DFT results

With LAK, we obtain for HfN (hafnium(III) nitride) (P63/mmc) a density of states within about 0.2 eV of the Fermi level of 0.245 states/eV per atom and a mean Fermi velocity of 5.224 10⁵ m/s.
Calculations on NbWMo (P3m1) (-3% biaxial strain in the (0001) plane) with SCAN (remark: doubtful: the average over energy may be far from the value at the Fermi level itself, and can even change the other way) yield a density of states within about 0.2 eV of the Fermi level of 0.451 states/eV per atom.
Calculations on PtPdSn8 (C222) (+2% uniaxial strain along [100]) with DFT (PBEsol) yield a density of states within about 0.2 eV of the Fermi level of 0.339 states/eV per atom, an energy relative to the unstrained cell of 2.345 meV/atom and a uniaxial stress, positive in tension of 1.852 GPa.
With DFT-LDA, we obtain for MoC2 (P6222) a density of states within about 0.2 eV of the Fermi level of 0.359 states/eV per atom.
With SCAN, we obtain for TaTiCN (R3m) a density of states within about 0.2 eV of the Fermi level of 0.313 states/eV per atom and a mean Fermi velocity of 7.046 10⁵ m/s.
With vdW-DF-C09, we obtain for RuCoNiSi6 (P3m1) (-2.25% uniaxial strain along [0001]) a density of states within about 0.2 eV of the Fermi level of 0.366 states/eV per atom.
With DFT (PBE), we obtain for VCuNi (Imm2) (on the lattice of VPtNi) a density of states within about 0.2 eV of the Fermi level of 0.823 states/eV per atom and a mean Fermi velocity of 2.848 10⁵ m/s.
With r2SCAN meta-GGA, we obtain for CsCl-type InRh (Pm-3m) a density of states within about 0.2 eV of the Fermi level of 0.525 states/eV per atom and a mean Fermi velocity of 4.017 10⁵ m/s.
With DFT (PBEsol), we obtain for In3AgSn (Cm) a density of states within about 0.2 eV of the Fermi level of 0.415 states/eV per atom.
With RPBE, we obtain for Zr4TiN5 (R-3m) (+0.5% biaxial strain in the (0001) plane) a density of states within about 0.2 eV of the Fermi level of 0.346 states/eV per atom.
Calculations on BiVC2 (P3m1) with DFT-LDA yield a density of states within about 0.2 eV of the Fermi level of 0.494 states/eV per atom.
With r2SCAN meta-GGA, we obtain for TlSe (F-43m) a density of states within about 0.2 eV of the Fermi level of 0.630 states/eV per atom, a mean Fermi velocity of 4.509 10⁵ m/s and an energy relative to the I4/mcm structure of 182.9 meV/atom.
Calculations on OsTcO6 (P4/mmm) (+1.5% uniaxial strain along [001]) with DFT (PBEsol) yield a density of states within about 0.2 eV of the Fermi level of 0.302 states/eV per atom, an energy relative to the unstrained cell of 4.946 meV/atom and a uniaxial stress, positive in tension of 8.196 GPa.
With DFT-LDA, we obtain for GeSi3C4 (Pmm2) a density of states within about 0.2 eV of the Fermi level of 0.172 states/eV per atom.
With DFT (PBEsol), we obtain for La2CdMoO6 (R-3) (-1% biaxial strain in the (0001) plane) a density of states within about 0.2 eV of the Fermi level of 0.406 states/eV per atom, a spin polarisation near the Fermi level of 99.99 %, a largest spin moment on one atom of 0.939 μB, an energy relative to the unstrained cell of 2.735 meV/atom and a mean in-plane stress, positive in tension of -2.814 GPa.
With PW91, we obtain for NaFeAs (sodium iron arsenide) (P4/nmm) (-3% biaxial strain in the (001) plane) (remark: doubtful) a density of states within about 0.2 eV of the Fermi level of 0.577 states/eV per atom.
With DFT-LDA, we obtain for Ni8CN (P4/mmm) (no spin) a density of states within about 0.2 eV of the Fermi level of 1.704 states/eV per atom.
Calculations on GeBiInSe4 (I-4m2) with optB88-vdW (remark: doubtful) yield a density of states within about 0.2 eV of the Fermi level of 0.155 states/eV per atom.
Calculations on CoCuSbP (P3m1) (+1% biaxial strain in the (11-20) plane) with DFT (PBE) yield a density of states within about 0.2 eV of the Fermi level of 0.536 states/eV per atom, a mean Fermi velocity of 4.987 10⁵ m/s, an energy relative to the unstrained cell of 1.253 meV/atom and a mean in-plane stress, positive in tension of 1.305 GPa.
When VMoO5 (P4/n) is measured, the ordered moment is 0.41 μB (for V, 2 K, neutron powder diffraction). Calculations on VMoO5 (vanadyl molybdate) (Amm2) with DFT (PBE) yield a density of states within about 0.2 eV of the Fermi level of 0.357 states/eV per atom, a spin polarisation near the Fermi level of 59.21 % and a largest spin moment on one atom of 0.392 μB.
Calculations on Ru4GeSi (P-6m2) with r2SCAN meta-GGA yield a density of states within about 0.2 eV of the Fermi level of 0.887 states/eV per atom, a spin polarisation near the Fermi level of -48.70 % and a largest spin moment on one atom of 1.070 μB.
With rev-vdW-DF2, we obtain for LiGa3 (Pm-3m) a density of states within about 0.2 eV of the Fermi level of 0.377 states/eV per atom, a shear modulus (Hill average) of 18.32 GPa, a Young's modulus (Hill average) of 48.62 GPa, an elastic constant C11 of 78.09 GPa, an elastic constant C12 of 31.15 GPa and an elastic constant C44 of 15.51 GPa.
With WC, we obtain for PdAuSn2 (P-3m1) a density of states within about 0.2 eV of the Fermi level of 0.386 states/eV per atom and a mean Fermi velocity of 8.840 10⁵ m/s.
With DFT (PBE), we obtain for ZrTaSi4 (F222) (+3% uniaxial strain along [001]) a density of states within about 0.2 eV of the Fermi level of 0.255 states/eV per atom, an energy relative to the unstrained cell of 14.18 meV/atom and a uniaxial stress, positive in tension of 9.359 GPa.
With BLYP, we obtain for B2 cobalt monoaluminide (Pm-3m) (at 5 GPa) a density of states within about 0.2 eV of the Fermi level of 0.450 states/eV per atom.
With DFT (PBE), we obtain for PrYAl4 (F-43m) a density of states within about 0.2 eV of the Fermi level of 1.712 states/eV per atom, a spin polarisation near the Fermi level of 61.32 % and a largest spin moment on one atom of 2.031 μB.
With revPBE, we obtain for CoAu2Ag (C2/m) (+1.6% uniaxial strain along [100], other dimensions held) a density of states within about 0.2 eV of the Fermi level of 0.935 states/eV per atom, a mean Fermi velocity of 2.946 10⁵ m/s, a spin polarisation near the Fermi level of -69.75 % and a largest spin moment on one atom of 1.820 μB.
Calculations on Au2In (P63/mmc) (on the lattice of Cu2In) with DFT-LDA yield a density of states within about 0.2 eV of the Fermi level of 0.158 states/eV per atom.
Calculations on CdGeN2 (cadmium germanium nitride) (P3m1) (on the lattice of ZnGeN2) with SCAN yield a density of states within about 0.2 eV of the Fermi level of 0.073 states/eV per atom.
Calculations on L12 TaCo3 (Pm-3m) (-0.75% biaxial strain in the (110) plane) with DFT (PBEsol) yield a density of states within about 0.2 eV of the Fermi level of 0.951 states/eV per atom, a mean Fermi velocity of 2.614 10⁵ m/s, an energy relative to the unstrained cell of 2.454 meV/atom and a mean in-plane stress, positive in tension of -4.312 GPa.
With PW91, we obtain for AuGaOS (P3m1) a density of states within about 0.2 eV of the Fermi level of 0.480 states/eV per atom and a mean Fermi velocity of 2.444 10⁵ m/s.
With DFT (PBE), we obtain for HfTiN2 (C2/m) (+2.4% biaxial strain in the (001) plane, other dimensions held) a density of states within about 0.2 eV of the Fermi level of 0.449 states/eV per atom, an energy relative to the unstrained cell of 22.60 meV/atom and a mean in-plane stress, positive in tension of 13.33 GPa.